DFT results

| Crystal | Symmetry | System | experiment | Functional | Calculated widest gap near the Fermi level [eV] | Calculated gap between filled and empty levels [eV] |
|---|---|---|---|---|---|---|
| Cu2CdSiS4 | Pmn21 | Ge substituting for Cd, 1 in 4 | undoped Cu2CdSiS4 (Pmn21): band gap 2.52 eV (powder, UV/Vis/NIR diffuse reflectance) | HISS | 2.881 | 2.881 |